Computed values

1. zinc-blende SiGe (space group F-43m): SCAN calculated minimum direct band gap 1.698 eV
2. 3C-carborundum (space group F-43m), (110)-oriented surface, 4.6 Å film with H-terminated surfaces: HSE06@PBE calculated minimum direct band gap 3.853 eV; vs experiment: bulk SiC (cubic, F-43m): smallest direct gap = 6.0 eV (300 K)
3. CuPt-ordered InGaSb<sub>2</sub>, (11-20)-oriented surface, 11.4 Å thin film: PBE calculated minimum direct band gap 0.451 eV; vs experiment: bulk Ga0.5In0.5Sb (alloy, F-43m): band gap = 0.43 eV
4. CsTlClI (space group P4mm): PBE calculated minimum direct band gap 2.772 eV
5. c-boron nitride, (110)-oriented surface, 8.9 Å thin film: RPBE calculated minimum direct band gap 2.768 eV; vs experiment: BN (hexagonal (h-BN), P63/mmc): smallest direct gap = 6.4 eV (film, 300 K, photocurrent spectroscopy)
6. rubidium hexafluorostannate(IV) (space group P-3m1), (10-10)-oriented surface, 10.7 Å thin film: RPBE calculated minimum direct band gap 5.495 eV
7. Pb<sub>5</sub>S<sub>4</sub>Te (space group R-3m), (11-20)-oriented surface, 4.3 Å thin film: HSE03 calculated minimum direct band gap 2.085 eV
8. K<sub>4</sub>NaCl<sub>5</sub> (space group Immm), (010)-oriented surface, 12.3 Å thin film: PBEsol calculated minimum direct band gap 4.933 eV
9. SnSe2 (space group Fd-3m): r2SCAN calculated minimum direct band gap 0.753 eV; vs experiment: SnSe2 (phase not stated): smallest direct gap = 1.97 eV (single crystal, 77 K, allowed direct transitions, n-type, optical absorption)
10. melilite-type La<sub>2</sub>Si<sub>3</sub>N<sub>4</sub>O<sub>3</sub>, (100)-oriented surface, 11.7 Å thin film: HSE03 calculated minimum direct band gap 2.768 eV
11. zinc blende tin monocarbide (space group F-43m): HSE06@PBE calculated minimum direct band gap 1.539 eV
12. NaCl-type silver monochloride, (110)-oriented surface, 9.6 Å thin film: HSE06@PBE calculated minimum direct band gap 2.496 eV; vs experiment: bulk AgCl (Fm-3m): smallest direct gap = 5.1 eV (roughly, at an unstated temperature, from the absorption edge)
13. NaBaP (space group P-62m), (10-10)-oriented surface, 20.4 Å thin film: HSE06@PBE calculated minimum direct band gap 1.171 eV
14. Hf2SSe3 (space group P-3m1): vdW-DF-cx calculated minimum direct band gap 0.696 eV; vs experiment: Hf2SSe3 (alloy, P-3m1): band gap = 1.35 eV (300 K, optical absorption edge)
15. InGa<sub>2</sub>As<sub>3</sub> (space group Cmc2<sub>1</sub>): PBEsol (remark: doubtful: the gap is so narrow that the bands may be crossed or inverted) calculated minimum direct band gap 0.144 eV
16. RbYS<sub>2</sub> (space group R-3m), (11-20)-oriented surface, 4.1 Å thin film: PBEsol calculated minimum direct band gap 2.932 eV